First-principles data

## Mg5ZnO6 in C2/m, no. 12, (001) plane strained biaxially by -1.2%
GGA-PBEsol results
longest distance from Mg to its first shell of neighbours: 2.133 Å
strain normal to the (001) plane: 0.852 %

## WCu in R-3m, no. 166
GGA-PBEsol results
density: 14.74 g/cm³
mean distance to the nearest neighbour: 2.678 Å
lattice constant a: 2.678 Å
lattice constant c: 13.46 Å
mean distance from the W site to its 12 nearest neighbours: 2.701 Å

## ZrMoS4 in P-6m2, no. 187, +1.6% strain applied along the [0001] axis
PBE+D3(BJ) results
lattice constant a: 3.334 Å
lattice constant c: 12.21 Å
density: 4.455 g/cm³
mean distance to the nearest neighbour: 2.485 Å
shortest distance from Zr to its first shell of neighbours: 2.525 Å
longest distance from Zr to its first shell of neighbours: 2.525 Å

## Bi2Se2Te, sheet, +1% biaxial strain in its plane
LDA results
ionization potential: 6.12 eV

## Be3CS in P3m1, no. 156
HSE06@PBE results
theoretical smallest direct gap: 2.882 eV

## Sn6As3I2Cl in C2/m, no. 12, under 1 GPa pressure
r²SCAN results
density of states within about 0.4 eV of the Fermi level: 0.113 states/eV per atom

## ScN in P6_3mc, no. 186, fixed InN cell
r2SCAN0 results
theoretical band gap: 5.06 eV
measured: unstrained ScN (rock salt, Fm-3m): band gap = 1.2 eV (ARPES)

## RuWO5 in I4mm, no. 107, +2.25% shear deformation between [100] and [001]
HSE results
theoretical band gap: 0.00 eV

## BaMgS2 in R-3m, no. 166
GGA-PBEsol results
formation energy: -1.66 eV/atom

## Na2TaNbO6 in R3, no. 146
LDA results
remark: doubtful: it includes the strain energy of another functional's geometry
formation energy: -2.89 eV/atom

## HfSnCl8 in P2
LDA results
volume: 24.9 Å³/atom

## FeCo3 in P4/mmm, no. 123, (100) plane strained biaxially by +2%
r²SCAN results
magnetic moment: 2.08 μB/atom